Computed values

Crystal, Symmetry, Case, measured, Theory, Remark, Result
Ba3Ta2CrO9, P-3m1, uniaxial strain ∥ [0001]: -1%, -, DFT-PBEsol, -, net magnetic moment μ 0.13 μ_B/atom
Hf3IrAu2Al3, P-62m, at 12 GPa, -, DFT (LDA), -, D(E) averaged from about 0.2 eV below to about 0.2 eV above EF 0.455 states/eV per atom
Mg2SSe, P3m1, -, -, PBEsol+SOC, -, directionally averaged hole effective mass (harmonic mean) 0.631 m0
OsCuC5N6O, I4mm, -, -, PBEsol+U, -, highest spin moment of any atom 0.729 μB
MgCo2B2, I4/mmm, -, -, MACE-MPA-0 (machine-learned potential), -, bulk elastic modulus 166 GPa
ErAlB2O6, R-3, -, -, SevenNet-0 (machine-learned potential), -, volume per atom 9.8 Å³/atom
Sr4SbAsBr2, P2_1/m, -, -, DFT-r2SCAN, -, directionally averaged hole effective mass (harmonic mean) 0.646 m0
CBr2Se4, Pna2_1, -, volume 26.82 Å³/atom (diffraction), DFT (LDA), doubtful: it relaxed to a cell whose proportions differ from the given one's by over 8%, volume per atom 24.8 Å³/atom
Hg5ZnSe5Te, P3, cell parameters taken from Cd5ZnSe5Te, -, DFT-HSE06, -, calculated lowest direct band-gap energy E_dir 0.196 eV
WTaMoNi5, Cm, -, -, PET-OMat-S (machine-learned potential), without LO-TO splitting, maximum zone-center phonon frequency (no LO-TO splitting) 261 1/cm
Fe2CoPd3Ni2, R3m, at 3 GPa, -, DFT-PBEsol, -, volume per atom 12.3 Å³/atom
MgHgTe2, Pmn21, "+1.5% uniaxial strain along [010], other dimensions held", -, vdW-DF2, -, directionally averaged hole effective mass (harmonic mean) 0.422 m0